First-principles data

Experiment gives BaO2 (I4/mmm) a volume of 16.52 Å³/atom (diffraction). With PET-OMat-S (machine-learned potential), we obtain for tetragonal BaO2 a volume per atom of 17 Å³/atom. With PET-OMat-S (machine-learned potential), we obtain for CuPt-ordered GaInSb2 a volume per atom of 33 Å³/atom. With DFT-PBE, we obtain for GaIn3Sb4 (space group No. 160) (+1.5% [0001] uniaxial strain) a volume per atom of 35 Å³/atom. Measurements on unstrained SrSnO3 (Pnma) find a volume of 13.07 Å³/atom (diffraction). With rigid-ion Morse (force field), we obtain for SrSnO3 (space group Imma) (-4.5% biaxial strain in the (001) plane) a volume per atom of 13 Å³/atom. In the lab, BiNbO4 (P-1) shows a volume of 13.55 Å³/atom (diffraction). Calculations on BiNbO4 (space group No. 65) with PET-OMAD-S (machine-learned potential) yield a volume per atom of 14 Å³/atom. With optB88-vdW, we obtain for Mn3NSn (space group No. 115) a volume per atom of 12 Å³/atom. Calculations on Ga2GeS4 (space group No. 166) with DFT (LDA) yield a volume per atom of 18 Å³/atom. With PBE+D3, we obtain for AuCl (space group No. 186) a volume per atom of 23 Å³/atom. Calculations on Al2NiTi (space group No. 139) (+3% [001] uniaxial strain) with DFT-r2SCAN (remark: doubtful) yield a volume per atom of 14 Å³/atom. Calculations on AlGaSb2 (space group No. 115) (under 4 GPa) with DFT-PBE yield a volume per atom of 28 Å³/atom. In experiments on KTe (P-62m), the volume is 43.66 Å³/atom (diffraction). Calculations on α-KTe with PET-OMat-S (machine-learned potential) yield a volume per atom of 44 Å³/atom. Calculations on C6HfSi3Ti2 (space group No. 157) with MACE-MPA-0 (machine-learned potential) yield a volume per atom of 12 Å³/atom. Calculations on Y2AlInN4 (space group R3m) with MACE-MPA-0+D3(BJ) (machine-learned potential) yield a volume per atom of 12 Å³/atom. Calculations on Al3CoIr2 (space group No. 12) (-1.2% [010] uniaxial strain) with DFT-PBEsol yield a volume per atom of 13 Å³/atom. With WC, we obtain for Ba2ScGaO4F2 (space group I4/mmm) (+1% biaxial strain in the (110) plane) a volume per atom of 14 Å³/atom. Experimentally, unstrained S2W (P63/mmc) has a volume of 17.68 Å³/atom (diffraction). Calculations on S2W (space group No. 194) (biaxially strained by +2.4% in the (0001) plane) with PBE+D3(BJ) yield a volume per atom of 18 Å³/atom. Experiment gives FeC2N2S2 (C2/m) a volume of 16.92 Å³/atom (10 K, diffraction). Calculations on FeC2N2S2 (space group C2/m) with DFT (LDA) (remark: doubtful) yield a volume per atom of 13 Å³/atom. Calculations on Ge3N8Sn3 (space group No. 174) with PET-OMAD-S+D3(BJ) (machine-learned potential) yield a volume per atom of 14 Å³/atom. With DFT-PBE, we obtain for Cu3AsSe4 (space group I-42m) (+0.75% biaxial strain in the (100) plane) a volume per atom of 22 Å³/atom. Calculations on B2 MoW (-4.5% [111] uniaxial strain) with DFT-PBE yield a volume per atom of 16 Å³/atom. Calculations on AlCu2GaO4 (space group No. 164) with SevenNet-l3i5+D3(BJ) (machine-learned potential) yield a volume per atom of 11 Å³/atom. With DFT-r2SCAN, we obtain for cubic perovskite Br3CaCs (space group No. 221) a volume per atom of 37 Å³/atom. With PET-OMAD-S (machine-learned potential), we obtain for Al6AsP2Sb3 (space group No. 8) (-0.8% [001] uniaxial strain) a volume per atom of 25 Å³/atom. Experimentally, MnS (F-43m) has a volume of 21.95 Å³/atom (diffraction). Calculations on MnS (space group No. 194) with DFT-PBE (remark: not the ground state) yield a volume per atom of 16 Å³/atom.